r2SCAN run on La5Zn4Al in P4/mmm finished: cell volume per atom = 26.7 Å^3/atom
r2SCAN+rVV10 run on Rb2K3US6 in C2/m finished: cell volume per atom = 30.3 Å^3/atom
r2SCAN run on Mn(BH4)2 in I41/acd finished: cell volume per atom = 8.0 Å^3/atom [lab value: volume 8.51 Å³/atom (295 K, diffraction)]
r2SCAN run on Mg4Rh2SnSi in P-6m2 finished: cell volume per atom = 18.0 Å^3/atom